1. Ga3BP4 (R3m), -2% uniaxial strain along [0001]: GW (G₀W₀@HSE06) theoretical direct gap E$_{g}$,dir 1.761 eV
2. Cs2WO2S2 (C2/c), -1.5% biaxial strain in the (001) plane: HSE06 theoretical direct gap E$_{g}$,dir 3.815 eV
3. InVO4 (Cmcm), -1.5% biaxial strain in the (100) plane: LDA theoretical direct gap E$_{g}$,dir 3.039 eV
4. Cd2PbZnSTe3 (Amm2): LDA (remark: doubtful: the gap is so narrow that the bands may be crossed or inverted) theoretical direct gap E$_{g}$,dir 0.203 eV
5. KSrI3 (Cmcm), at 8 GPa: LDA (VWN) theoretical direct gap E$_{g}$,dir 3.194 eV
6. α-LiIO$_{3}$, +0.8% biaxial strain in the (0001) plane: HSE06 theoretical direct gap E$_{g}$,dir 5.226 eV
7. GeSi5 (P3m1): HSE06 theoretical direct gap E$_{g}$,dir 2.201 eV
8. monoclinic Cu$_{2}$SiS$_{3}$ (#9), +1.2% uniaxial strain along [001]: PBE0 theoretical direct gap E$_{g}$,dir 3.130 eV, strain-induced change in total energy 0.831 meV per atom, tension-positive uniaxial stress 1.259 GPa; vs measured: unstrained Cu2SiS3 (Cc): band gap = 2.56 eV (powder)
9. Be3 Cd1 Se3 Te1 (#160): revTPSS theoretical direct gap E$_{g}$,dir 1.809 eV
10. C1 N4 Sn2 (#41), +1.2% uniaxial strain along [001]: LDA theoretical direct gap E$_{g}$,dir 1.718 eV
11. Na1 Sb1 Te2 (#99): BEEF-vdW theoretical direct gap E$_{g}$,dir 0.288 eV; vs measured: Na1 Sb1 Te2 (alloy, Fm-3m): band gap = 0.47 eV
12. Ba2 Pb1 Se4 Sr1 (#10): RS-DDH+SOC theoretical direct gap E$_{g}$,dir 2.787 eV